Calculated properties

HSE06 predicts that 3R-silver indium oxide (-3% [11-20] uniaxial strain) has a cell length c of 18.99 angstrom, a mass per unit volume of 7.253 g/cm3, a mean nearest-neighbour distance of 2.103 angstrom, a minimum first-shell distance around O of 2.084 angstrom, a maximum first-shell bond length around oxygen of 2.195 angstrom and an average transverse strain of 0.749 %. Experimentally, unstrained AgInO2 (R-3m) has a = 3.277, c = 18.878 Å (diffraction).

r²SCAN gives Sn2Pb3SeTe4 [I4mm] (-1.2% [100] uniaxial strain) a cell length c of 32.27 angstrom, a mass per unit volume of 7.293 g/cm3 and an average transverse strain of 0.346 %.

r²SCAN predicts that SrPdAg4 intermetallic [P-6m2] (-3% isotropic strain within the (10-10) plane) has a cell length c of 4.432 angstrom, a mass per unit volume of 8.536 g/cm3, a mean nearest-neighbour distance of 2.807 angstrom, a minimum first-shell distance around Sr of 3.180 angstrom, a maximum first-shell bond length around strontium of 3.641 angstrom and a strain along the (10-10) plane normal of 3.530 %.

r²SCAN predicts that stannite HgCu2SiTe4 (+1.6% [100] uniaxial strain) has a cell length c of 11.77 angstrom, a mass per unit volume of 6.392 g/cm3, a mean nearest-neighbour distance of 2.599 angstrom, a minimum first-shell distance around Cu of 2.574 angstrom, a maximum first-shell bond length around copper of 2.578 angstrom and an average transverse strain of -0.575 %. When unstrained HgCu2SiTe4 (stannite, I-42m) is measured, a = 6.092, c = 11.831 Å (300 K) and the density is 6.551 g/cm³ (300 K, X-ray).